- tetragonal CGeSi14 in P-42m: PET-OMAD-S (machine-learned potential) GH 55.80 GPa, E_Hill 140.3 GPa, elastic modulus C11 152.4 GPa, elastic modulus C12 70.63 GPa, elastic modulus C13 67.37 GPa, elastic modulus C33 151.5 GPa
- trigonal MgGe2Br6 in P-3m1: rVV10 volume 29.0 Å³/atom
- orthorhombic TlAsI4 in Cmmm: revPBE+D3(BJ) conduction-band effective mass 0.24 mₑ
- monoclinic NbS2Cl2 in C2/m, uniaxial strain ε = -2.4% along [100]: HSE06@PBE theoretical minimum vertical band gap 2.320 eV
- hexagonal MoWS4 in P-6m2: rVV10 (remark: without LO-TO splitting) highest Γ-point phonon frequency 444 cm⁻¹
- tetragonal TiAl2SrO6 in I-42m: r2SCAN meta-GGA harmonic average of the effective mass of holes over crystal directions 1.048 mₑ
- hexagonal lanthanum oxide in P-3m1, at 9 GPa: DFT (PBEsol) εs 20.9; vs measured: La2O3 (hexagonal, P-3m1) at ambient pressure: static permittivity 30
- rock-salt vanadium monoxide, biaxially strained by +3% in the (110) plane: DFT (PBEsol) mean density of states in a window of roughly ±0.4 eV centred on EF 0.660 states/eV per atom, maximum site-projected spin moment 1.819 μB, ΔE vs. the undeformed cell 4.909 meV per atom, mean in-plane normal stress in the tension-positive convention 3.171 GPa
- monoclinic PbAg4SrO4 in C2: r2SCAN meta-GGA conduction-band effective mass 0.76 mₑ
- cubic ZnMn3Te4 in P-43m: HSE06 hybrid DFT maximum site-projected spin moment 4.520 μB
- monoclinic Al2Sc5N7 in C2/m, biaxially strained by -1.5% in the (001) plane: WC theoretical minimum vertical band gap 1.169 eV
- Mo2SSe3 in P-3m1, +1.5% biaxial strain in the (0001) plane, other dimensions held: r²SCAN+D3(BJ) harmonic average of the effective mass of holes over crystal directions 0.901 mₑ
- monoclinic NiPt2CoGe4 in Pm: DFT-LDA (remark: doubtful: it includes the strain energy of another functional's geometry) ΔHf -0.45 eV/atom
- tetragonal FeSr2O3F in P4/nmm, ferromagnetic configuration: WC maximum site-projected spin moment 3.326 μB
- PbFeVO5 in C2/m: r2SCAN meta-GGA maximum site-projected spin moment 4.050 μB
- TiC2O6 in C2: DFT (PBE) theoretical minimum vertical band gap 3.465 eV
- orthorhombic Ni3PdFe2Mn2 in Pmmm: MACE-MPA-0 (machine-learned potential) (remark: without LO-TO splitting) highest Γ-point phonon frequency 260 cm⁻¹
- monoclinic As2Se3 (arsenic triselenide) in C2/m, biaxially strained by +2% in the (100) plane: DFT-LDA theoretical minimum vertical band gap 0.516 eV; vs measured: unstrained As2Se3 (phase not stated): smallest direct gap 2.0 eV (single crystal, 300 K, optical absorption)
- In3GaO6 in R3: DFT-LDA theoretical minimum vertical band gap 1.409 eV
- orthorhombic VZrSiGe in Pmm2: PET-OMat-S (machine-learned potential) ΔHf -0.35 eV/atom
- CaHI, sheet, on the lattice of CaHBr: DFT (PBE) conduction-band effective mass 0.62 mₑ
- monoclinic In7BP6As2 in Pm: DFT-LDA volume 23.4 Å³/atom
- ZnSn3O4 in P4mm: PBE0@PBE theoretical minimum vertical band gap 2.937 eV
- VW3Si8 in Immm: PET-OMat-S (machine-learned potential) volume 13.5 Å³/atom
- rhombohedral ScY3O6 in R3: r2SCAN meta-GGA (remark: doubtful: it includes the strain energy of another functional's geometry) ΔHf -3.87 eV/atom
- cubic Cu2Fe in Fm-3m: EAM (force field) volume 14.8 Å³/atom
- tetragonal Al8Mn4Lu in I4/mmm, [110], [001] shear strain component = +3.6%: SCAN mean density of states in a window of roughly ±0.4 eV centred on EF 0.556 states/eV per atom
- rhombohedral Ni3LaB4O12 in R32: PBE+U cell length a 9.646 Å, c-axis length 7.840 Å
- trigonal LaYO3 (lanthanum yttrium oxide) in P-3m1, biaxially strained by +1% in the (10-10) plane: HSE06@PBE theoretical minimum vertical band gap 5.763 eV
- rock-salt AgBr in Fm-3m: r²SCAN+D3(BJ) harmonic average of the effective mass of holes over crystal directions 0.558 mₑ; vs measured: hole mass 1.71 m_e (single crystal, polaron mass; one of two values from band anisotropy, cyclotron resonance)
- In2Si2O7 in C2/m, at 6 GPa: DFT (PBEsol) cell length a 6.574 Å, b 8.513 Å, c-axis length 4.678 Å, calculated density 5.162 g/cm³, mean nearest-neighbour (NN) spacing 1.711 Å, distance from silicon to the closest atom in its first coordination shell 1.612 Å; vs measured: In2Si2O7 (C2/m): a = 6.626, b = 8.604, c = 4.707 Å (single crystal, 300 K, single-crystal X-ray diffraction, on the paper's own axes); In2Si2O7 (C2/m) at ambient pressure: density 5112 kg/m³, or 5.112 g/cm³
- monoclinic NiFe3B4 in Pm, biaxially strained by +2.4% in the (010) plane: optB88-vdW mean density of states in a window of roughly ±0.2 eV centred on EF 0.583 states/eV per atom, spin polarisation in the vicinity of the Fermi level -54.18 %, maximum site-projected spin moment 1.096 μB